Calculated properties

- orthorhombic ClGaTe [No. 58], ultrathin sheet, layer count 1: GLLB-SC computed minimum vertical band gap 3.668 eV
- NaNbO3 [R3c], (11-20) surface, 10.8 Å film: PBE0@PBE computed minimum vertical band gap 5.220 eV; vs lab value: bulk NaNbO3 (Pbcm): smallest direct gap = 4.45 eV (295 K, spectroscopic ellipsometry)
- BeZn2S3 [P3m1], (11-20) surface, 7.3 Å film: HSE06@PBE computed minimum vertical band gap 4.152 eV
- CsTlClI [P4mm], (110) surface, 17.1 Å film: DFT-LDA computed minimum vertical band gap 2.544 eV
- InN, (110)-cut slab, ≈11 Å thick, In → Al substitution at the outermost In sites: PBE0@PBE computed minimum vertical band gap 1.803 eV
- tetragonal InN2Sc [No. 123]: hybrid DFT (HSE06) computed minimum vertical band gap 2.096 eV
- rhombohedral GaInS3 [No. 161]: HSE06@PBE computed minimum vertical band gap 1.465 eV; vs lab value: GaInS3 (P61): band gap = 2.73 eV (imaging spectroscopic ellipsometry)
- Rb4HCl3 [P4/mmm], (110) surface, 9.7 Å film: PBE0@PBE computed minimum vertical band gap 4.699 eV
- Be3ZnO4 [Amm2], (010) surface, 6.8 Å film: PBE0@PBE computed minimum vertical band gap 2.853 eV
- PbSb2O6-type CaO6Sb2(11-20) surface [No. 162], slab thickness = 8.0 Å: r2SCAN+D4 computed minimum vertical band gap 2.363 eV
- monoclinic AuCuF2O4 [No. 5], ultrathin sheet, 2L: hybrid DFT (HSE06) computed minimum vertical band gap 2.047 eV
- trigonal As2SrZn2(11-20) surface [No. 164], slab thickness = 6.4 Å: DFT (PBE) computed minimum vertical band gap 0.537 eV
- trigonal As2Ga3InSb2(11-20) surface [No. 156], slab thickness = 10.7 Å: hybrid DFT (HSE06) computed minimum vertical band gap 1.182 eV
- zinc-blende CdTe [F-43m]: HSE06@PBE computed minimum vertical band gap 1.465 eV; vs lab value: band gap = 1.44 eV (cubic, direct)
- rhombohedral C3GeSiSn3(11-20) surface [No. 160], slab thickness = 3.6 Å: hybrid DFT (HSE06) computed minimum vertical band gap 0.516 eV
- trigonal I2O6Zn [No. 143], ultrathin sheet, layer count 1: HSE06@PBE computed minimum vertical band gap 5.148 eV
- orthorhombic Ga2InP3(110) surface [No. 36], slab thickness = 7.8 Å: HSE06@PBE computed minimum vertical band gap 2.546 eV
- Sc2AlN3 [C2/m]: DFT-LDA computed minimum vertical band gap 1.155 eV
- hexagonal AlO6ScY2 [No. 187]: WC computed minimum vertical band gap 3.052 eV
- wurtzite InSb(10-10) surface [No. 186], slab thickness = 11.9 Å: DFT-LDA computed minimum vertical band gap 0.489 eV; vs lab value: bulk InSb (zincblende, F-43m): band gap = 0.17 eV (300 K)
- monoclinic Ge2O6Sn(001) surface [No. 15], slab thickness = 5.3 Å: PBE+D3(BJ) computed minimum vertical band gap 1.358 eV
- Mo2SSe2Te [P21/m]: DFT (r2SCAN) computed minimum vertical band gap 1.365 eV
- CdSe, (110)-cut slab, around 9 Å in thickness: HSE06@PBE computed minimum vertical band gap 2.051 eV
- YTaO4 [P21], (100) surface, 5.2 Å film: HSE06@PBE computed minimum vertical band gap 4.785 eV; vs lab value: bulk YTaO4 (C2/c): optical gap = 5.0 eV (single crystal, absorption edge from Tauc plots of polarized transmittance)